compound, space group, system, functional, remark, result, measured
SnGeAs2, Cm, -, r²SCAN+D3(BJ), -, m_e* 0.10 m_0, -
wurtzite indium(III) phosphide, -, -1.6% uniaxial strain parallel to [11-20], MACE-MPA-0 (machine-learned potential), -, atomic volume 26.5 Å3/atom, unstrained InP (F-43m): volume = 25.03 Å³/atom (diffraction)
BaBi2Al2O7, R32, -, DD-PBE0, -, calculated VBM–CBM gap 5.73 eV, -
beta-moly disilicide, P6222, "+5.4% shear, axes [1-100] and [0001]", GGA-PBEsol, -, lowest optical phonon frequency at Γ (imaginary shown as negative) 192.0 1/cm, -
Mg3CdO4, Cmmm, -, AM05, -, m_e* 0.26 m_0, -
Ta3NbN4O4, Cm, -, GGA-PBEsol, -, mean electronic dielectric constant ε_∞ 7.917; direction-averaged n(0) 2.814, -
Ga2B2N2SbAs, Cm, -, vdW-DF-cx, -, density of states within about 0.2 eV of the Fermi energy 0.085 states/eV per atom, -
WPt5, P-62m, at 3 GPa, EAM (force field), -, lowest optical phonon frequency at Γ (imaginary shown as negative) 56.94 1/cm, -
ScAuGe, P63mc, -0.5% uniaxial strain parallel to [11-20], GGA-PBEsol, -, atomic volume 18.2 Å3/atom, unstrained ScAuGe (P63mc): volume = 18.34 Å³/atom (diffraction)
Hf2Ta2CN3, P4mm, -, HSE, -, formation enthalpy -1.29 eV atom⁻¹, -
YGa2AlN4, I-4, -, GGA-PBEsol, -, m_e* 0.25 m_0, -
Sc4SnO8, C2/m, -, SevenNet-l3i5 (machine-learned potential), -, lowest optical phonon frequency at Γ (imaginary shown as negative) 91.43 1/cm, -
Cd5S4Te, R3m, -, GGA-PBEsol, without LO-TO splitting, highest Γ-point phonon frequency 291 1/cm, -
Ru2Ge3, P-4c2, -, HSE, -, calculated E_g (direct) 0.773 eV, "band gap = 0.34 eV (high-temperature, thermal gap)"
SrTiSb, I4/mmm, "+1% (110) biaxial strain, out-of-plane dimension fixed", r²SCAN, -, nearest-neighbor distance averaged over all atoms 3.034 Å; d_min(Sb–first shell) 2.921 Å; first-shell Sb bond distance (max.) 3.289 Å, -
Ni2Ga2Sn, P-3m1, -, GGA-PBEsol, -, elastic constant C33 256.5 GPa; elastic constant C44 50.83 GPa; orientationally averaged unscreened plasma frequency 5.001 eV; intraband plasma frequency ω_p (E ∥ ab) 5.325 eV; free-carrier plasma energy in the c direction 4.279 eV; ρ_0λ averaged over transport directions 14.74 10⁻¹⁶ Ω m², -
monoclinic zirconium oxide, P21/c, "-3.6% [010] uniaxial strain, lateral dimensions fixed", r²SCAN, -, nearest-neighbor distance averaged over all atoms 2.055 Å; d_min(Zr–first shell) 2.019 Å; first-shell Zr bond distance (max.) 2.254 Å, -
Ge3Si5, R3m, "+1.6% [0001] uniaxial strain, lateral dimensions fixed", GFN1-xTB (tight binding), -, energy difference ΔE with respect to the unstrained lattice 2.620 meV/atom; applied uniaxial stress (σ > 0 for tension) 2.270 GPa, -
CaFeOTe, P21/m, -, HSE, -, calculated VBM–CBM gap 2.48 eV, -
BeZnSn2As4, I-4, -, GGA-PBEsol, -, m_e* 0.04 m_0, -
LaCdSi, I41md, using the LaAgSi cell parameters, r²SCAN, -, nearest-neighbor distance averaged over all atoms 2.782 Å; ⟨d⟩ from the Cd site to its 3 NNs 2.524 Å, -
molybdenum(IV) selenide, P42/mnm, -, HSE, -, lowest optical phonon frequency at Γ (imaginary shown as negative) -47.49 1/cm, -
β-hafnium nitride bromide, -, -, CHGNet 0.3.0+D3(BJ) (machine-learned potential), without LO-TO splitting, highest Γ-point phonon frequency 404 1/cm, -
LaAg2Ga2, I4/mmm, -, LDA, without LO-TO splitting, highest Γ-point phonon frequency 235 1/cm, -
thortveitite (Sc2Si2O7), C2/m, at 12 GPa, HSE, -, calculated VBM–CBM gap 6.66 eV, -
Au4SnSb, C2/m, -, PET-OMAD-S (machine-learned potential), -, lowest optical phonon frequency at Γ (imaginary shown as negative) 27.64 1/cm, -
Co4N, Pm-3m, -, vdW-DF-cx, -, atomic volume 10.1 Å3/atom, -
FeRu3Ga12, Amm2, +2.4% biaxial strain in the (001) plane, r²SCAN, -, energy difference ΔE with respect to the unstrained lattice 13.84 meV/atom; half-trace of the in-plane stress tensor (compression negative) 5.222 GPa, -
MgZnPbSnTe4, P2/m, -, SevenNet-l3i5 (machine-learned potential), -, G_H 11.05 GPa; Young's modulus (Voigt–Reuss–Hill average) 30.47 GPa; ν (Hill average) 0.379; aggregate compressional wave velocity V_P 2.963 km s⁻¹; polycrystalline shear wave velocity 1.308 km s⁻¹; Debye temperature (elastic) 141.8 K, -
nickel trialuminide, C2/m, +1% uniaxial strain parallel to [100], r²SCAN, -, atomic volume 13.9 Å3/atom, -
Ba4CuZn, P4/mmm, -, GGA-PBEsol, -, atomic volume 38.5 Å3/atom, -
YInSe3, R3c, -, BEEF-vdW, -, atomic volume 28.6 Å3/atom, -